Simulation summary

Calculations on monoclinic CuAg₁₇Zn₁₂Al₆ (Pm) with GGA-PBEsol yield a bulk modulus of 113 GPa. Experimentally, YSi2 (P6/mmm) has a volume of 17.71 Å³/atom (diffraction). With r²SCAN, we obtain for ThSi2-type yttrium disilicide (I4₁/amd) a volume of 19 Å³ per atom. Calculations on tetragonal Ba₃PtO₄(001) (I4/mmm) with r²SCAN (remark: may be polar) yield a surface energy of 1.1 J/m². With a learned potential, on a structure that the potential relaxed and DFT didn't, we obtain for monoclinic Ca₃Y₄O₉ (C2/m) a volume by a learned potential, on a structure that it relaxed and DFT didn't of 15.12 Å³ per atom, a formation energy by a learned potential, on a structure that it relaxed and DFT didn't of -3.596 eV per atom and an energy above rivals by a learned potential, on a structure that it relaxed and DFT didn't of 135 meV per atom. Calculations on rhombohedral Sc₃Ti₁₃C₈ (R3̄m) with r²SCAN yield a volume of 14 Å³ per atom. Calculations on BeCo35O36 (Pm) with r²SCAN+U yield a magnetic moment of 0.0 μB per atom. With r²SCAN, we obtain for tetragonal ZnBe₃O₄ (I4̄2m) a volume of 8 Å³ per atom. With HSE, we obtain for monoclinic Ag₂Nb₃O₇F₃ (P2₁) a calculated band gap of 3.0 eV. Calculations on Cs3KAu4 (P4/mmm) with r²SCAN+rVV10 yield a bulk modulus of 18 GPa. Calculations on monoclinic TlGaO₂(OH)₂ (P2₁/m) with an optimally tuned hybrid (PBE-based, with a spin-orbit correction) yield a calculated excess of the least direct gap over the band gap, by the optimally tuned hybrid of 0.00 eV. With r²SCAN, we obtain for monoclinic Co₄SiP₃ (Pm) a formation energy of -0.5 eV per atom. Calculations on trigonal Zr₁₀Sn₃Ge₄ (P31m) (nonmagnetic calculation) with r²SCAN yield a density of 7.28 g/cm³, a cohesive energy of 5.61 eV/atom and a states at Fermi level of 0.487 per eV per atom. With r²SCAN, we obtain for Ru2VSi (Fm-3m) a calculated band gap of 0.0 eV. Calculations on rhombohedral cesium nitrate (R3̄c) with r²SCAN+rVV10 yield a magnetic moment of 0.0 μB per atom. Calculations on monoclinic Tl₃NdSe₃ (P2₁/m) with HSE (remark: 4f levels left out) yield a calculated least direct gap of 1.91 eV and a calculated band gap with spin-orbit coupling of 1.40 eV. In experiments on SrFe2As2 (I4/mmm), the density is 6.098 g/cm³ (ThCr2Si2 type, single crystal, 250 K, single-crystal x-ray diffraction). Calculations on tetragonal Sr-122 (I4/mmm) with r²SCAN yield a density of 5.80 g/cm³, an energy above competing phases of -72 meV/atom, a cohesive energy of 4.02 eV/atom and a states at Fermi level of 0.08 per eV per atom. With r²SCAN, we obtain for Ti6Ta3Sn4C6 (R-3m) a formation energy of -0.8 eV per atom. With r²SCAN, we obtain for tetragonal Ru₂SnP₂ (I4/mmm) (remark: on (001)) a potential of zero charge in r2SCAN of -0.27 V and a double layer's capacitance in r2SCAN of 15.3 μF/cm². Calculations on orthorhombic rubidium perrhenate (Pbcn) with HSE yield a calculated band gap of 5.8 eV. Calculations on a neutral vacancy on the tellurium sublattice in tetragonal Sr₄LaBiTe₄ (I4/m) (Te-rich regime) with r²SCAN+rVV10 yield a formation energy of 4.7 eV. With HSE, we obtain for TlZn3RhSe5 (P3m1) a calculated least direct gap of 2.20 eV, a calculated band gap with spin-orbit coupling of 1.38 eV and a density of 6.46 g/cm³. Calculations on monoclinic In₂SeS₂ (Cc) with r²SCAN+rVV10 yield a density of 4.68 g/cm³ and an energy above competing phases of 33 meV/atom. Calculations on tetragonal BaMgPF (P4/nmm) with HSE yield a formation energy of -2.2 eV per atom. Calculations on an interstitial hydrogen atom in chalcopyrite MgSnAs₂ (I4̄2d) with r²SCAN (remark: may include the filling of a band) yield a binding energy of one added H atom of -1.50 eV. With r²SCAN, we obtain for Ba2Sr2As3 (I213) a volume of 33 Å³ per atom. With r²SCAN+rVV10 (on a learned potential's structures, which DFT didn't relax again where its forces were small, with any size correction from that potential's own relaxations), we obtain for rhombohedral VSb₂I₂ (R3̄m) (remark: here with no correction for the supercell's size) a migration barrier for I by vacancies along the easiest path of 1.70 eV. With r²SCAN, against HSE06's band edges, we obtain for nitrogen on the oxygen site in cubic Tl₄PbU₃O₁₂ (Im3̄m) a defect's donor level, below the conduction-band bottom of 1.97 eV, a dopant acceptor level above the valence-band top of 1.24 eV and a defect's deepest level, from the nearer band edge of 1.24 eV. With r²SCAN, we obtain for Ti28Au12Si2C21 (P1) a volume of 13 Å³ per atom. With r²SCAN+rVV10, we obtain for Cd2RuCl6 (C2/m) a formation energy of -1.2 eV per atom. Calculations on Cu3Nb2O8 (P-1) with r²SCAN yield a formation energy of -1.9 eV per atom. Calculations on orthorhombic FeNiSi (Pnma) with r²SCAN yield a largest atomic moment of 2.33 μB, a magnetisation of 0.00 T, a size of the spin polarisation at Fermi level of 0.00 % and a lead of parallel spins over the best other order of -48 meV per magnetic atom. With r²SCAN, we obtain for monoclinic SiBAsO₆ (C2) a magnetic moment of 0.0 μB per atom.